crystal  space group  case  functional  remark  result  expt.
rhombohedral Bi2 Sr1 Te4  R-3m, #166  -  r²SCAN  -  density 6.52 g/cm³; cohesive energy 2.94 eV/atom  -
monoclinic Ni3 Sb2 Sr1  C2/m, #12  -  r²SCAN  -  energy of formation -0.42 eV/atom  -
triclinic Ba24 Mo7 Nb1 O48  P1, #1  -  r²SCAN  the magnetic order is undecided  net moment 0.01 μB/atom  -
monoclinic F1 O4 P1 Sn1  C2/c, #15  -  r²SCAN  -  volume 13.1 Å³/atom  -
tetragonal Cd7 I40 Rb24 Sr1  I-4m2, #119  -  HSEsol  -  net moment 0.00 μB/atom  -
monoclinic Ge1 S6 Si2  C2/c, #15  -  r2SCAN+rVV10  -  shear modulus 22 GPa; Young's modulus 53 GPa  -
hexagonal As1 Na1 Sr1  P-62m, #189  -  r²SCAN  -  bulk modulus 37 GPa  -
tetragonal Y1 Zn12  I4/mmm, #139  -  r²SCAN  -  net moment 0.00 μB/atom  -
CdBeTe2  I-42d  -  r2SCAN+rVV10  -  volume 27.9 Å³/atom  -
tetragonal Be1 Se4 Zn3  I-42m, #121  -  G0W0 with the Wannier-Mott model (from r2SCAN)  with the binding by the Wannier-Mott model  calculated optical gap by G0W0 and the Bethe-Salpeter equation 3.35 eV; energy of the lowest direct exciton by G0W0 and the Bethe-Salpeter equation 3.35 eV  -
tetragonal Ge1 H1 La1 Ru1  P4/nmm, #129  -  r²SCAN  -  volume 17.3 Å³/atom  -
tetragonal Fe5 Si3 Zr1  P4/mmm, #123  -  r²SCAN  -  calculated band gap 0.00 eV  -
rhombohedral Al13 Fe3  R3c, #161  -  r²SCAN  -  bulk modulus 127 GPa  -
tetragonal Mo1 Nb2  I4/mmm, #139  (211)-oriented surface  r²SCAN  -  surface energy 2.82 J/m2  -
orthorhombic As2 Mn1 Na2  Ibam, #72  -  r²SCAN  -  net moment 0.60 μB/atom  -
orthorhombic N3 Y1 Zr2  Immm, #71  -  r²SCAN  -  bulk modulus 230 GPa  -
trigonal C2 Ta3  P-3m1, #164  (01-17)-oriented surface  r²SCAN  -  adsorption energy of Cl by r2SCAN -2.60 eV; adsorption energy of H less that of Cl by r2SCAN 1.28 eV  -
tetragonal Cu2 Mn1 Sn1 Te4  I-42m, #121  -  r²SCAN  -  net moment 0.00 μB/atom  -
La3Ni2Ga3  C2/m  -  r²SCAN  -  volume 22.3 Å³/atom  -
TiGa2  I41/amd  -  DFT-LDA  -  volume 14.6 Å³/atom  -
monoclinic C5 Zr6  C2/m, #12  -  r²SCAN  -  energy of formation -0.92 eV/atom  -
monoclinic Ac5 O12 Pt2  C2/m, #12  -  r²SCAN  -  calculated band gap 0.00 eV  -
trigonal Se1 Ta2  P-3m1, #164  -  vdW-DF-cx  -  volume 19.4 Å³/atom  Se1 Ta2 (P4/nmm): volume 18.67 Å³/atom (diffraction)
monoclinic C2 Nb2 V1  C2/m, #12  -  r²SCAN  -  volume 12.2 Å³/atom  -